Simulation summary

Q: What does EV93 give for Ag substituting for Pd in ScPdNi2 in P4/mmm (1 in 8) (remark: doubtful)?
A: The net spin moment of the cell is 3.088 μB.

Q: What does vdW-DF-cx give for a rhenium-on-lutetium substitution in LuVO4 in C2/c (1/4 substitution) (remark: doubtful: the moment doesn't fit the electron count, so bands are partly filled on this k-mesh)?
A: The net spin moment of the cell is 3.367 μB and the largest spin moment on one atom is 1.826 μB.

Task: estimate the r2SCAN50 result for a neutral oxygen vacancy in K5CoSeO2 in P4/mmm (36 atoms per supercell).
Answer: net spin moment of the cell 8 μB and largest spin moment on one atom 2.425 μB

Task: estimate the r2SCAN+rVV10 result for a Rb2NaMnO4(010) slab in P2_1/m (film thickness 8.9 Å) (remark: doubtful: it includes the strain energy of another functional's geometry).
Answer: surface energy 0.53 J/m²

Task: estimate the DFT (LDA) result for the (010) surface of MgSe2 in C2/m (8.9 Å film).
Answer: surface energy 0.61 J/m²

Task: estimate the DFT-PBEsol result for ZnAl2SiAs4 in I-42m.
Answer: bulk modulus 74 GPa

Q: What does BEEF-vdW give for a tellurium-on-selenium substitution (2-fold site) in a sheet of WSnS2Se2 (with 25% tellurium) (remark: doubtful)?
A: The work function is 5.92 eV.

Q: What does DFT-HSE06 give for a cesium-on-rubidium substitution in Rb2NaHgF6 in I4/m (1/6 substitution)?
A: The substitution energy is -0.01 eV.

Q: What does DFT-HSE06 give for a BaSrCdAs2(010) slab in Cmc2_1 (film thickness 8.7 Å)?
A: The computed smallest direct gap is 1.203 eV.

Task: estimate the HSE06+D3(BJ) result for a freestanding sheet of W2S3Te in C2/m (1 monolayer) (remark: doubtful: it includes the strain energy of another functional's geometry).
Answer: energy of formation -0.58 eV per atom

Q: What does r2SCAN-L give for a calcium-on-tin substitution in 4H-SnS2 (1/8 substitution) (remark: doubtful: it includes the strain energy of another functional's geometry)?
A: The substitution energy is -0.13 eV.

Q: What does HSE12s give for a ZrInTe(100) slab in I4/mmm (film thickness 8.0 Å) (remark: doubtful: it includes the strain energy of another functional's geometry)?
A: The surface energy is 0.98 J/m².

Q: What does DFT-HSE06 give for an InAlAsSb(11-20) slab in R3m (film thickness 6.5 Å)?
A: The mean distance to the nearest neighbour is 2.605 Å, the distance between the film's outermost nuclei is 5.265 Å and the shortest distance between two atoms is 2.456 Å.

Q: What does DFT-PBEsol give for a gold-on-vanadium substitution in Ca3V2O8 in C2/m (1/8 substitution)?
A: The net spin moment of the cell is 2 μB and the largest spin moment on one atom is 0.426 μB.

Task: estimate the DFT-r2SCAN result for a neutral Ba vacancy (site 1 of 2) in Ba3Ru2NiO9 in P-3m1 (30-atom cell, from the pure elements) (remark: not the ground state; doubtful).
Answer: defect formation energy 9.74 eV

Q: What does DSH give for a boron-on-oxygen substitution in cubic MgO2 (1/32 substitution) (remark: doubtful: the run may have ended in a false, metastable or unconverged electronic or spin state)?
A: The computed widest gap near the Fermi level is 4.533 eV, the computed gap between filled and empty levels is 0.000 eV and the largest spin moment on one atom is 0.202 μB.
Experiment gives MgO2 (Pa-3) an optical gap of 4.41 eV (nanostructure, UV-Vis absorption).